Computed values

Formula & Space group & System & Functional & Remark & Result & observed \\
\hline
ordered Ba$_{1.5}$Sr$_{0.5}$BiInS$_{5}$ & Cm & - & r²SCAN & - & V/N 27.2 Å3/atom & - \\
In$_{2}$BAl$_{2}$N$_{5}$ & R3m & - & DSH & - & calculated direct gap E$_{g}$,dir 2.237 eV & - \\
Pb3ZnSeTe3 & Amm2 & - & r²SCAN & - & V/N 33.1 Å3/atom & - \\
HfTi2N2 & Immm & at 7.5 GPa & PET-OMat-S (machine-learned potential) & - & V/N 12.0 Å3/atom & - \\
HfRuCuSi$_{2}$ & I$\bar{4}$m2 & - & r²SCAN & - & calculated electronic band gap 0.00 eV & - \\
Sc$_{3}$Zn$_{2}$Ga & P$\bar{3}$m1 & +0.8% equibiaxial strain in (0001) & PET-OMat-S (machine-learned potential) & without LO-TO splitting & highest Γ-point phonon frequency 230 cm⁻¹ & - \\
ordered CdS$_{0.75}$Se$_{0.25}$ & I4/mmm & -1% strain applied along the [100] axis & r2SCAN-L & - & strain energy per atom 1.894 meV/atom; axial stress under uniaxial loading (tensile positive) -1.122 GPa & - \\
Ca$_{2}$AgY & P4mm & - & GGA-PBEsol & doubtful & c-axis resistivity scaling figure of merit (ρ$_{0λ}$) 17.12 10⁻¹⁶ Ω m² & - \\
β-cristobalite SiO$_{2}$ & I$\bar{4}$2d & +3% shear deformation between [110] and [001] & non-SCC DFTB (tight binding) & without LO-TO splitting & highest Γ-point phonon frequency 1174 cm⁻¹ & unstrained SiO2 (P42/mnm): highest zone-centre phonon = 966.2 cm⁻¹ (Raman) \\
Cd$_{3}$Se$_{2}$Te & Imm2 & - & PET-MAD-S 1.6 (machine-learned potential) & - & V/N 30.9 Å3/atom & - \\
Ca$_{3}$Al$_{2}$GaSi$_{2}$TaO$_{14}$ & C2 & - & HSE & - & max. Γ phonon freq. (computed cell) 1008 cm⁻¹; ΔH$_{mix}$ relative to Ca$_{3}$Ga$_{3}$Si$_{2}$TaO$_{14}$ (P321) and Ca$_{3}$Al$_{3}$Si$_{2}$TaO$_{14}$ (P321) 0.459 meV/atom & - \\
HfNb$_{2}$VN$_{4}$ & P3m1 & - & HSE & - & formation energy from the elements -1.27 eV/atom & - \\
MgSc$_{2}$O & R3m & - & HSE & - & mean density of states in a window of roughly ±0.2 eV centred on E$_{F}$ 0.543 states/eV per atom; average v$_{F}$ 3.654 10⁵ m/s & - \\
HfNbV$_{2}$C$_{4}$ & P2/m & cell parameters taken from HfNbTi$_{2}$C$_{4}$ & r²SCAN & - & mean density of states in a window of roughly ±0.2 eV centred on E$_{F}$ 0.485 states/eV per atom & - \\
Ba2SnMnO6 & Fm-3m & - & r²SCAN & not the ground state; without LO-TO splitting & highest Γ-point phonon frequency 726 cm⁻¹ & - \\
WHf3O8 & P-6m2 & - & r2SCAN+rVV10 & - & volumetric mass density 9.401 g/cm³; mean nearest-neighbour (NN) spacing 2.099 angstrom; unit cell dimension a 3.025 angstrom; c lattice constant 18.89 angstrom; average O-site bond length (3 nearest neighbors) 2.099 angstrom & - \\